Calculated properties

In experiments on GeO2 (P42/mnm), the band gap is 4.68 eV (rutile, 10 K, optical absorption). Calculations on rutile GeO2 [P42/mnm] with PBE+D3(BJ) yield a calculated smallest direct gap of 1.661 eV.
Measurements on CdS (F-43m) find a band gap of 2.42 eV (sphalerite, 298 K). With HSE06@PBE, we obtain for cubic CdS [F-43m, no. 216] a calculated smallest direct gap of 1.897 eV.
Calculations on a CuPt-ordered Ga0.5Al0.5As(11-20) slab (slab thickness = 8.0 Å) with hybrid DFT (HSE06) yield a calculated smallest direct gap of 2.200 eV.
Calculations on ThTe3 [P21/m] with hybrid DFT (HSE06) yield a calculated smallest direct gap of 1.208 eV.
Calculations on a tetragonal ordered Sr0.5Ca0.5Te(110) slab [P4/mmm, no. 123] (slab thickness = 19.4 Å) with DFT (PBEsol) yield a calculated smallest direct gap of 1.566 eV.
Measurements on GaP0.6As0.4 (alloy, F-43m) find a smallest direct gap of 2.16 eV (polycrystal, 1e+17 carriers per cm³, 300 K, electroreflectance). With DFT (LDA), we obtain for a rhombohedral ordered GaP0.6As0.4(11-20) slab [R3m, no. 160] (slab thickness = 5.9 Å) a calculated smallest direct gap of 0.571 eV.
With HSE06@PBE, we obtain for a sheet of Sb2Se2Te [R3m] (1 layer) a calculated smallest direct gap of 1.290 eV.
With HSE06@PBE, we obtain for a (101) film of ZnGa2S4 (about 9 Å thick, orientation given in the ordered crystal's axes, with tellurium in place of the outermost sulfur) a calculated smallest direct gap of 2.407 eV.
When GaAs0.5P0.5 (alloy, F-43m) is measured, the smallest direct gap is 2.04 eV (polycrystal, 1e+17 carriers per cm³, 300 K, electroreflectance). Calculations on a monoclinic ordered GaAs0.5P0.5(010) slab [Cm, no. 8] (slab thickness = 5.9 Å) with rSCAN yield a calculated smallest direct gap of 1.568 eV.
Calculations on the (11-20) surface of B2NP [P3m1] (8.6 Å film) with SCAN yield a calculated smallest direct gap of 1.177 eV.
Calculations on Sb4S3Te3 [Cm] with hybrid DFT (HSE06) yield a calculated smallest direct gap of 0.723 eV.
With SCAN, we obtain for anticotunnite Rb2S a calculated smallest direct gap of 2.663 eV.
Calculations on the (001) surface of BaMoS4 [I41/a] (12.2 Å film) with HSE06@PBE yield a calculated smallest direct gap of 2.246 eV.
With hybrid DFT (HSE06), we obtain for a sheet of 1T-HfS2 (2-layer) a calculated smallest direct gap of 2.915 eV.
With HSE06@PBE, we obtain for a (110) film of BP (~10 Å thick) a calculated smallest direct gap of 2.371 eV.
Calculations on a zincblende Sn0.5Ge0.5(110) slab (H-passivated thin film, t = 11.0 Å) with PW91 yield a calculated smallest direct gap of 0.296 eV.
Experiment gives In0.5Al0.5N (alloy, wurtzite, P63mc) an optical gap of 2.56 eV (film, sputtered on sapphire, degenerate n-type 10^20-10^21 cm-3, Burstein-Moss shifted). Calculations on an orthorhombic ordered In0.5Al0.5N(100) slab [Pna2_1, no. 33] (slab thickness = 8.6 Å) with LAK yield a calculated smallest direct gap of 1.546 eV.
When bulk TiO2 (rutile, P42/mnm) is measured, the smallest direct gap is 3.2 eV. Calculations on a rutile TiO2(100) slab [P4_2/mnm, no. 136] (slab thickness = 9.2 Å) with HSE03 yield a calculated smallest direct gap of 3.783 eV.
Calculations on a rhombohedral ordered Si0.5Ge0.5(11-20) slab [R-3m, no. 166] (H-passivated thin film, t = 9.9 Å) with GLLB-SC yield a calculated smallest direct gap of 1.501 eV.
With hybrid DFT (HSE06), we obtain for a sheet of rhombohedral MoS2 (5-layer) a calculated smallest direct gap of 2.052 eV.
With HSE06@PBE, we obtain for a sheet of MoSeTe [P63mc] (2 layers) a calculated smallest direct gap of 1.312 eV.
Calculations on an orthorhombic ordered Ge0.5Si0.5O2(010) slab [Cmmm, no. 65] (slab thickness = 15.3 Å) with PBE0@PBE yield a calculated smallest direct gap of 4.987 eV.
As measured, InSb2S4Cl (C2/m) has a band gap of 1.8 eV (UV-vis diffuse reflectance). With r2SCAN+D3(BJ), we obtain for monoclinic InSb2S4Cl [C2/m, no. 12] a calculated smallest direct gap of 1.831 eV.
With hybrid DFT (HSE06), we obtain for a (001) film of KI (around 10 angstroms thick, outermost potassium swapped out for sodium) a calculated smallest direct gap of 4.496 eV.
Experimentally, Mg0.5Zn0.5O (alloy, P63mc) has a band gap of 4.5 eV (film). Calculations on an orthorhombic ordered Mg0.5Zn0.5O(100) slab [Pmmn, no. 59] (slab thickness = 6.1 Å) with DFT (PBE) (remark: doubtful: the cells may differ in a second way, such as a distortion that only some of them made, so their differences needn't come from the stated change) yield a calculated smallest direct gap of 2.259 eV.
Calculations on trigonal YGaSe3 [P3m1, no. 156] with DFT (LDA) yield a calculated smallest direct gap of 0.309 eV.
With DFT (PBEsol), we obtain for a tetragonal ordered Cd0.5Zn0.5Te(110) slab [I-42d, no. 122] (slab thickness = 4.5 Å) a calculated smallest direct gap of 2.160 eV.
Calculations on monoclinic ordered Hf0.5Ti0.5O2 [P2_1/m, no. 11] with HSEsol yield a calculated smallest direct gap of 5.023 eV.
With HSE06@PBE, we obtain for a sheet of MoSTe [R3m] (2 layers) a calculated smallest direct gap of 1.087 eV.
Calculations on wurtzite-derived ZnSiN2 with DFT (r2SCAN) yield a calculated smallest direct gap of 4.191 eV.
As measured, Ga3P2Sb (alloy, F-43m) has a band gap of 1.65 eV (film). With hybrid DFT (HSE06), we obtain for trigonal Ga3P2Sb [P3m1, no. 156] a calculated smallest direct gap of 0.617 eV.
With DFT (PBEsol), we obtain for tetragonal Ca3H2I4 [I4/mmm, no. 139] a calculated smallest direct gap of 2.561 eV.